First-principles data

crystal & space group & theory & result & experimental value \\
\hline
HgSO$_4$ & Pmn2$_1$ & r²SCANh & calculated direct band gap 3.45 eV; calculated E$_g$ (with SOC) 2.88 eV; density 6.44 g cm⁻³; ΔE vs. competing phases -68 meV/atom & band gap 4.13 eV (298 K, UV-Vis-NIR transmittance), density 6.47 g/cm³ \\
beta′-MoO$_3$ & P2$_1$/c & r2SCAN & calculated direct band gap 1.95 eV & MoO3 (orthorhombic alpha-MoO3, Pnma): smallest direct gap 3.2 eV (nanostructure, diffuse reflectance spectroscopy) \\